Crystal	Space group	Case	Functional	Remark	Result	expt.
C2 Cr1 Nb3	Cm	-	PBEsol	-	D_calc 7.667 g/cm^3; average nearest-neighbor distance 2.078 angstrom; lattice parameter along the a axis 10.89 angstrom; lattice parameter b 3.053 angstrom; cell length c 5.265 angstrom; β angle of the conventional unit cell 118.6 deg	-
cubic HfO2	-	-	PBE	without LO-TO splitting	top zone-centre optical mode 568 cm⁻¹	HfO2 (monoclinic, P21/c): highest zone-centre phonon 774 cm⁻¹ (highest Raman-active mode, Raman spectroscopy)
As2 Ga4 N1 P1	R3m	-	PBEsol	-	ΔHf -0.18 eV atom⁻¹	-
Al9 Mn1 Mo1 Zn1	P-6m2	-	revPBE	-	N(E) within ~0.4 eV of EF 0.445 states/eV per atom; degree of spin polarisation around EF -9.87 %; largest local spin magnetic moment μ_spin 1.556 μ_B	-
Si1 Sn1	Imm2	uniaxial strain ∥ [100]: -1%	GFN1-xTB (tight binding)	-	ΔE vs. the undeformed cell 0.662 meV per atom; σ (uniaxial, tension positive) -0.761 GPa	-
O5 Sb1 Ta1	Amm2	-	GW (G₀W₀@PBE)	-	calculated energy gap 2.87 eV	-
AlN	Fm-3m	-	PBEsol	-	compression modulus 263 GPa	bulk modulus 295 GPa (powder, diamond anvil cell equation of state)
InGaS2	P-3m1	-	PET-OMAD-S+D3(BJ) (machine-learned potential)	-	average volume per atom 22.4 Å³ per atom	-
TaVS2Se2	P3m1	-	PET-OMat-S (machine-learned potential)	doubtful: it includes the strain energy of another functional's geometry	ΔHf -0.83 eV atom⁻¹	-
La2 O6 V1 Zn1	P4/mmm	-	PBEsol	-	D_calc 6.966 g/cm^3; average nearest-neighbor distance 2.054 angstrom; lattice parameter along the a axis 3.838 angstrom; cell length c 7.934 angstrom; La-site bond length averaged over the 12 nearest neighbours 2.750 angstrom	-
pyrite-type CdS2	-	+3% uniaxial deformation along [111], cell otherwise fixed	PBEsol	-	ΔE vs. the undeformed cell 5.249 meV per atom; σ (uniaxial, tension positive) 2.933 GPa	-
Ir1 O4 Ta1	Cmmm	-	r2SCAN	-	Debye temperature from elastic constants 354.2 K	-
Ge1 Si1	Cm	biaxially strained by +3.6% in the (001) plane	GFN1-xTB (tight binding)	-	average volume per atom 24.1 Å³ per atom	-
monoclinic BaBiO3	C2/m	-	PBEsol	-	N(E) within ~0.2 eV of EF 0.037 states/eV per atom	-
Nb1 O8 Ta1 Ti2	Pnc2	-	PBEsol	-	ΔHf -2.92 eV atom⁻¹	-
In1 N4 Sc2 Y1	I-4m2	uniaxial strain ∥ [110]: -2%	PET-OMat-S (machine-learned potential)	-	ΔE vs. the undeformed cell 4.614 meV per atom; σ (uniaxial, tension positive) -5.918 GPa	-
Ge1 Pt1	F-43m	-	RPBE	-	N(E) within ~0.2 eV of EF 0.451 states/eV per atom; mean Fermi velocity ⟨vF⟩ 8.928 10⁵ m/s	-
Mo1 O6 W1	Amm2	biaxially strained by +1.5% in the (001) plane	rev-vdW-DF2	-	d_max from W to its first coordination shell 1.966 angstrom; relative change in the (001) interplanar spacing -1.809 %	-
Mg1 O2 Zn1	P4mm	uniaxial strain ∥ [001]: +0.75%	rigid-ion Morse (force field)	-	average volume per atom 9.3 Å³ per atom	-
LuGe2	Cmmm	-	r2SCAN	-	N(E) within ~0.2 eV of EF 0.340 states/eV per atom	-
C1 Co2 Fe1 Sn1	P4/mmm	biaxially strained by -0.75% in the (001) plane	PBE	doubtful	N(E) within ~0.2 eV of EF 0.609 states/eV per atom	-
EuFe3Al2	P6/mmm	-	PBE+U	-	ΔHf -0.07 eV atom⁻¹	-
NbVC	P3m1	-	r2SCAN	-	ΔHf -0.55 eV atom⁻¹	-
Co2 Ni1 Ru1 Si8	R3m	-3% uniaxial deformation along [0001], cell otherwise fixed	MACE-MPA-0 (machine-learned potential)	-	ΔE vs. the undeformed cell 10.73 meV per atom; σ (uniaxial, tension positive) -8.713 GPa	-